First-principles data

1. CuAgAl2Te4 (space group #5): sX-LDA calculated band gap 1.87 eV
2. Zr3O (space group R-3c), +1% biaxial strain in the (11-20) plane: r²SCAN lattice constant a 5.686 Å, lattice constant c 15.74 Å, density 6.616 g/cm³, mean distance to the nearest neighbour 2.271 Å, shortest distance from Zr to its first shell of neighbours 2.263 Å, longest distance from Zr to its first shell of neighbours 2.296 Å; vs experimental value: unstrained Zr3O (R-3c): a = 5.63, c = 15.592 Å (diffraction)
3. L12 VPd3, ε_[001] = +1.5%, uniaxial: PET-OMat-S (machine-learned potential) energy relative to the unstrained cell 1.524 meV/atom, uniaxial stress, positive in tension 2.222 GPa
4. HfZrTi2C2N2 (space group #12): r²SCAN+D3(BJ) (remark: doubtful: it includes the strain energy of another functional's geometry) formation energy -1.51 eV/atom
5. Hf4Zr2CoBi2 (space group Amm2): MACE-MPA-0 (machine-learned potential) shear modulus (Hill average) 51.61 GPa, Young's modulus (Hill average) 134.4 GPa, Poisson's ratio (Hill average) 0.302, longitudinal speed of sound in a polycrystal 3.947 km/s, transverse speed of sound in a polycrystal 2.101 km/s, elastic Debye temperature 250.7 K
6. Ca4SbS2Cl (space group #139): PET-OMAD-S (machine-learned potential) bulk modulus 40 GPa
7. PtNiCuAl (space group #47): optPBE-vdW density of states within about 0.2 eV of the Fermi level 0.281 states/eV per atom, mean Fermi velocity 4.552 10⁵ m/s
8. ZnPbO3 (space group #155): GGA-PBEsol volume 12.3 Å³/atom
9. Li2SnTe3 (space group #8), Imm2 ordering: r²SCAN volume 32.6 Å³/atom
10. MnPt6In (space group #123), +1.8% shear deformation between [110] and [001]: PET-OMat-S (machine-learned potential) energy relative to the unstrained cell 1.127 meV/atom, shear stress 1.263 GPa
11. Cd3Zn3S2Se4 (space group Pm), +0.8% biaxial strain in the (001) plane: HSE calculated band gap 1.77 eV
12. PdPt3Si4 (space group #2): AM05 density of states within about 0.4 eV of the Fermi level 0.250 states/eV per atom